| Formula | Space group | Functional | Result | experiment |
|---|---|---|---|---|
| CsN3·H2O | Pnma | HSE06 | calculated least direct gap 5.51 eV | - |
| ordered LiBa0.5Sr0.5Bi | P-6m2 | r2SCAN+rVV10 | energy of formation -1.02 eV per atom | - |
| ZrCuSnSb | P4/nmm | PBEsol | phonon-limited resistivity at 300 K along the best direction 25.60 μΩ cm; ratio of the highest to the lowest resistivity by direction 4.03; resistivity at 300 K of a square wire 8 nm wide 78.7 μΩ cm | - |
| CaAs | P-62m | r2SCAN+rVV10 | volume 26.0 Å³ per atom | volume 26.39 Å³/atom (diffraction) |